DFT results

1. BiInSe₃ (bismuth indium selenide), In_Bi⁰ in a sheet, cell size N_atoms = 35: PBE (remark: doubtful) electron affinity χ 4.55 eV
2. Ge₆Si (C2/m), Sb_Ge (site 3 of 6), site fraction 1/36: r2SCAN a-axis length 6.968 Å, unit-cell parameter b 4.013 Å, c lattice constant 22.94 Å, mean dopant–neighbour distance over the 4 closest atoms 2.635 Å, ΔV_atom/V_atom 1.857 %
3. MnI₂ (manganese iodide) (P-3m1): WC (remark: not the ground state) magnetic moment per atom 1.67 μ_B/atom
4. Ni-Cu-Al compound NiCu₂Al (P3m1): PBE near-Fermi-level density of states (DOS, window half-width ≈ 0.2 eV) 0.468 states/eV per atom, Fermi velocity averaged over the Fermi surface 4.981 10⁵ m/s, GH 54.09 GPa, Young's modulus E in the Hill approximation 143.1 GPa, elastic stiffness coefficient c11 195.7 GPa, elastic stiffness coefficient c12 107.7 GPa
5. Mo₃Co₃Sn₂Si₂ (molybdenum cobalt tin silicide) (Pm): r2SCAN near-Fermi-level density of states (DOS, window half-width ≈ 0.4 eV) 0.860 states/eV per atom
6. GaAlPSb (R3m), S substituting for P, 1 in 7: vdW-DF-C09 (remark: doubtful: it includes the strain energy of another functional's geometry) energy of substitution 0.03 eV
7. IrPdSi2 (Pmm2): r2SCAN a-axis length 2.989 Å, unit-cell parameter b 3.631 Å, c lattice constant 15.30 Å
8. NaInF₄ (sodium indium fluoride) (R-3m), (11-20) surface, 7.8-Å-thick slab: PBE electron affinity χ 4.02 eV
9. LaB₂O₄Cl (P-1): r2SCAN a-axis length 4.240 Å, unit-cell parameter b 6.624 Å, c lattice constant 8.179 Å, volumetric mass density 3.988 g/cm^3, mean nearest-neighbour distance 1.670 Å, average Cl nearest-neighbor distance 2.854 Å; vs observed: a = 4.235, b = 6.622, c = 8.193 Å (diffraction, on the paper's own axes)
10. orthorhombic SiP, 2D form, 2 ML: rev-vdW-DF2 electron affinity χ 4.16 eV
11. FeTeSe (Pmn2₁): HSEsol calculated bandgap 1.35 eV
12. LiCa₄GaAs₄ (lithium calcium gallium arsenide) (Cm), (010) surface, 8.5-Å-thick slab: HSE06@PBE calculated bandgap 1.00 eV
13. YMn₆Ge₆ (yttrium manganese germanide) (P6/mmm): PBE mean atomic volume 14.5 Å3/atom
14. rock salt RbH: MACE-MPA-0+D3(BJ) (machine-learned potential) mean atomic volume 25.9 Å3/atom; vs observed: volume = 27.50 Å³/atom (diffraction)
15. AgAlSSe (Cc): PBE a-axis length 8.317 Å, unit-cell parameter b 8.329 Å, c lattice constant 6.752 Å, angle β between the conventional lattice vectors a and c 127.0 deg
16. TiReSi (titanium rhenium silicide) (P-62m): PBEsol mean atomic volume 14.1 Å3/atom